DFT results

| compound | symmetry | system | method | remark | result | experimental value |
|---|---|---|---|---|---|---|
| SnSiSe4 | C2 | - | PBEsol | - | V/N 31 Å^3/atom | - |
| CdO6Si2Sn | #15 | - | HSE06@PBE | - | theoretical band-gap energy 4.1 eV | - |
| PbGe2C3 | P3m1 | - | PBE | - | lowest zone-centre optic mode frequency (negative when imaginary) 83.18 cm-1 | - |
| scandium silver germanide (ScAgGe) | #189 | - | PET-OMat-S (machine-learned potential) | - | V/N 19 Å^3/atom | - |
| S2Se4Sn3 | #146 | at 0.5 gigapascals | HSE06@PBE | - | theoretical min. direct gap 1.496 eV | - |
| C2NbSi | #156 | P3m1-type order, 38% pairs of dissimilar atoms | SCAN | doubtful: it includes the strain energy of another functional's geometry | heat of formation 0.0 eV per atom | - |
| GeHf3O8 | #10 | at 3 gigapascals | PBE0@PBE | - | theoretical min. direct gap 5.011 eV | - |
| AsBr2Cr2I | #25 | lattice fixed to that of Cr2PBr2I | rev-vdW-DF2 | - | ⟨dNN⟩ 2.523 Å; As-site bond length averaged over the 2 nearest neighbours 2.455 Å | - |
| indium gallium aluminum phosphide (In3Ga2AlP6) | #8 | - | r²SCAN+D3(BJ) | - | theoretical min. direct gap 1.552 eV | - |
| indium copper oxide (InCu7O4) | #12 | under biaxial strain of +1.5% in the (001) plane | PBEsol | - | V/N 14 Å^3/atom | - |
| KLaTi2O6 | Amm2 | - | SevenNet-0 (machine-learned potential) | - | V/N 12 Å^3/atom | - |
| intermetallic Ac2ZnPb | #225 | - | PBEsol | - | heat of formation -0.4 eV per atom | - |
| Ba2FeO3 | C2/c | - | PBE+U | - | heat of formation -2.5 eV per atom | - |
| InAl4Sb5 | R3m | at 1 GPa | r2SCAN | - | direction-averaged hole mass mh (harmonic mean) 0.208 m0 | - |
| rubidium sodium sulfide (RbNa5S6) | #38 | under biaxial strain of -1.5% in the (010) plane | PBEsol | - | direction-averaged hole mass mh (harmonic mean) 1.354 m0 | - |
| hafnium titanium tungsten silicide (Hf2TiWSi4) | #47 | at 12 gigapascals | r2SCAN | - | a-axis lattice constant 3.609 Å; b-axis length 4.397 Å; lattice parameter c 7.408 Å; theoretical density 9.902 g/cm3; ⟨dNN⟩ 2.554 Å; W-site bond length averaged over the 12 nearest neighbours 2.728 Å | - |
| VSnSe4 | P-3m1 | +2.25% biaxial strain in the (0001) plane | PBE+D3(BJ) | - | a-axis lattice constant 3.731 Å; lattice parameter c 11.35 Å; theoretical density 5.893 g/cm3; ⟨dNN⟩ 2.630 Å; minimum distance from V to its nearest neighbors 2.559 Å; longest V–X distance (X = first-shell neighbor) 2.559 Å | - |
| GeK2Na2Se4 | #70 | - | PBE | - | heat of formation -0.9 eV per atom | - |
| indium gallium nitride (InGa3N4) | #186 | sheared by +3.38% between the [1-100] and [0001] axes | PBEsol | without LO-TO splitting | highest phonon wavenumber at q = 0 (without LO–TO splitting) 661 cm-1 | - |
| cubic CaF2 | - | under biaxial strain of +1% in the (111) plane | AM05 | - | V/N 14 Å^3/atom | unstrained CaF2 (Fm-3m): volume = 13.50 Å³/atom (100 K, diffraction) |
| GeO8Si3 | #115 | at 3 gigapascals | PBE | - | theoretical min. direct gap 4.842 eV | - |
| silver gallium vanadium oxide (AgGaV2O6) | #123 | lattice fixed to that of AgInV2O6 | PBEsol | - | ⟨dNN⟩ 2.033 Å; Ga-site bond length averaged over the 12 nearest neighbours 2.649 Å | - |
| wurtzite GaP | P63mc | - | PBEsol | - | ΘD (elastic) 421.6 K | GaP (F-43m): Debye temperature = 446 K (300 K) |
| InS3Sb | #12 | - | HSE06@PBE | - | theoretical band-gap energy 1.7 eV | - |
| strontium ruthenium oxide (SrRuO3) | #140 | under biaxial strain of +0.8% in the (001) plane | PBEsol | - | near-Fermi-level density of states (DOS, window half-width ≈ 0.2 eV) 0.566 states/eV per atom; spin polarisation of the electronic states near the Fermi level -20.02 %; largest local magnetic moment (spin contribution) 0.837 Bohr magnetons; strain energy per atom 1.395 meV per atom; average in-plane stress (tensile positive) 2.398 GPa | SrRuO3 (Pnma): ordered moment = 1.4 μB (for Ru, at a low temperature, by neutron diffraction, on a powder) |
| LiInO2 | I41/amd | -1% uniaxial strain along [001] | PBEsol | without LO-TO splitting | highest phonon wavenumber at q = 0 (without LO–TO splitting) 534 cm-1 | - |
| AlB7N8 | #35 | uniaxial [100] strain of -0.5% | PBE+D3(BJ) | doubtful | electron band mass 0.79 m0 | - |
| ZrAl2 | Fddd | - | PBE | - | V/N 19 Å^3/atom | - |
| O7SiTiY2 | #8 | - | r2SCAN | - | electron band mass 2.98 m0 | - |
| intermetallic Fe3Co2Mn | #164 | under biaxial strain of -1% in the (10-10) plane | MEAM (force field) | - | strain energy per atom 2.342 meV per atom; average in-plane stress (tensile positive) -3.213 GPa | - |
| GeHgLi2O4 | #20 | uniaxial [010] strain of -1.5% | PBEsol | - | a-axis lattice constant 7.559 Å; b-axis length 8.139 Å; lattice parameter c 6.520 Å; theoretical density 5.813 g/cm3; ⟨dNN⟩ 1.869 Å; minimum distance from Hg to its nearest neighbors 2.190 Å | - |
| GeO | - | 2D sheet, lattice fixed to that of NiO | PBEsol | - | EA 3.6 eV | - |